DFT results

formula & symmetry & system & theory & result & expt. \\
\hline
monoclinic CuGeSiP3 & Cm, monoclinic & - & Boltzmann equation in the hybrid HSE06 & off-diagonal fraction κOD/κL at 300 K from phonon Boltzmann transport at the HSE06 level 0.00 %; κ_lat anisotropy (most conductive over least conductive direction) at T = 300 K in HSE06 1.6; lowest principal lattice thermal conductivity κ_lat at T = 300 K with the HSE06 hybrid functional 20.72 W/(m K); mean phonon Γ/ω (HSE06, 300 K) 0.8 %; average lattice thermal conductivity at 300 K from the Boltzmann transport equation (HSE06) 26.08 W/(m K) & - \\
trigonal Ho5YN4 & P-3m1, trigonal & - & r2SCAN & highest Γ-point phonon frequency without LO–TO splitting 534 cm-1; lowest optic-mode frequency ω_opt,min -93 cm-1 & - \\
trigonal Pb3Te2Se & P-3m1, trigonal & temperature: 900, bands: hse06, carriers: electrons, doping: 19 & strained cells' levels (r2SCAN, without spin-orbit coupling) & electron deformation potential 3.3 eV & - \\
triclinic Zn3As2 & P-1, triclinic & - & HSE06 & calculated Eg (direct) 0.97 eV & Zn3As2 (I41/acd): band gap 1.0 eV \\
orthorhombic ordered W0.5Mo0.5S2 (100) surface & Pmma, orthorhombic & - & r2SCAN+D4 & E_surf 0.17 J m⁻² & - \\
tetragonal W7N (123) surface & I4/m, tetragonal & - & r2SCAN & E_surf 2.98 J m⁻² & - \\
monoclinic ZrSn3O8 & P2/m, monoclinic & temperature: 300 & Boltzmann equation in r2SCAN & avg. lattice thermal conductivity (LTC) at 300 K with the r2SCAN meta-GGA 30.8 W/(m K); r2SCAN BTE phonon thermal conductivity κph in the direction of poorest heat conduction at 300 K 25.17 W/(m K); r2SCAN Boltzmann-transport lattice thermal conductivity anisotropy (highest/lowest direction) at 300 K 1.60; average frequency-normalised phonon linewidth at 300 K (Boltzmann transport, r2SCAN) 1.00 %; r2SCAN BTE coherent share of κ_lat at 300 K 2.00 % & - \\
CaTi2O5 & Pbam & gap: own, wavelength: 589, thickness: 500 & r2SCAN with independent particles and r2SCANh's gap, at long wavelengths & n(0) (IPA) 2.15; static birefringence Δn (IPA) 0.171 & - \\
tetragonal BiSn4PTe4 (310) surface & I4/m, tetragonal & - & r2SCAN & E_surf 0.24 J m⁻² & - \\
orthorhombic Cu2Pt4SiB2S10 & P2221, orthorhombic & temperature: 300 & Boltzmann equation in PET-MAD, on a structure that the potential relaxed and DFT didn't & average phonon thermal conductivity at 300 K from Boltzmann transport with an ML potential 11.75 W/(m K); highest principal lattice thermal conductivity at 300 K from the Peierls–Boltzmann equation with a machine-learned force field 15.43 W/(m K); κL along the lowest-κ direction at 300 K (MLIP, BTE) 4.83 W/(m K); max/min LTC anisotropy at 300 K (MLIP-BTE) 3.19; direction-averaged LTC in the isotopically pure limit at 300 K (MLP-based phonon BTE) 12.03 W/(m K); mean relative phonon linewidth at 300 K (BTE, machine-learning potential) 0.96 % & - \\
PdPt2Al6 & P-3m1 & wavelength: 532, thickness: 10 & PBEsol, for the best-conducting or the mean polarisation & first plasmon energy Ep (best-conducting or mean polarisation) 2.80 eV & - \\
tetragonal BeGeTeO6 & P42nm, tetragonal & - & G0W0 from r2SCAN (with r2SCAN's spin-orbit coupling added) & calculated direct QP gap (G₀W₀+SOC) 4.24 eV; calculated minimum direct gap minus fundamental gap from G0W0 with spin-orbit coupling 0.00 eV & - \\
monoclinic Ti2MoC2N & P21/m, monoclinic & - & r2SCAN & formation energy -1.00 eV per atom & - \\
cubic Sc2PdAg & Fm-3m, cubic & - & PBEsol & shear modulus 31 GPa; modulus of elasticity 86 GPa & - \\
tetragonal ordered Hg0.5Zn0.5SnP2 & I-4, tetragonal & - & r2SCAN & ρ_calc 5.43 g/cm³; energy relative to competing phases 17 meV/atom; atomisation energy per atom 2.89 eV per atom & - \\
rhombohedral LiCa2Mg3 & R-3m, rhombohedral & - & r2SCAN & volume per atom 28.0 Å3/atom & - \\
tetragonal KSrTiTaO6 & P4mm, tetragonal & - & r2SCAN+rVV10 & ρ_calc 6.09 g/cm³; energy relative to competing phases 15 meV/atom; atomisation energy per atom 6.54 eV per atom & - \\
orthorhombic ZrSnTe3 & Fddd, orthorhombic & temperature: 300 & r2SCAN & max. principal κL (300 K, BTE, r2SCAN) 1.47 W/(m K); isotopically pure average lattice thermal conductivity at 300 K (r2SCAN, BTE) 1.04 W/(m K); 4-phonon to total scattering rate ratio for heat-carrying modes (phonon BTE, r2SCAN, 300 K) 10.0 %; phonon mean free path at 50% cumulative lattice thermal conductivity at 300 K (BTE, r2SCAN) 33.6 nm; r2SCAN-BTE κl ∥ a at 300 K 0.71 W/(m K); r2SCAN lattice thermal conductivity κL in the b direction at 300 K from the phonon Boltzmann equation 1.47 W/(m K) & - \\
tetragonal Fe3Ni2 & I4/mmm, tetragonal & - & r2SCAN & energy relative to competing phases 16 meV/atom; atomisation energy per atom 4.73 eV per atom; electronic density of states at the Fermi level N(EF) 0.68 per eV per atom & - \\
cubic Y3InN & Pm-3m, cubic & - & r2SCAN & net magnetic moment μ 0.00 μ_B/atom & - \\
cubic RuPdAs6 & Pn-3, cubic & - & first-order quasi-harmonic phonons in HSE06 (with r2SCAN's k-mesh correction) & vibrationally corrected HSE06 volume V at T = 300 K 19.35 Å3/atom; fraction of the positive contribution to thermal expansion canceled by modes with negative Grüneisen parameters at 300 K (HSE06) 0.00 % & - \\
tetragonal LiGaSi2As4 (103) surface & I-42m, tetragonal & - & r2SCAN & E_surf 0.69 J m⁻² & - \\
HfTiO2S2 & P21 & - & r2SCAN+rVV10 & shear modulus 63 GPa; modulus of elasticity 168 GPa & - \\
orthorhombic Cd5P2I4 & C222, orthorhombic & - & r2SCAN+rVV10 & calculated Eg (direct) 1.69 eV & - \\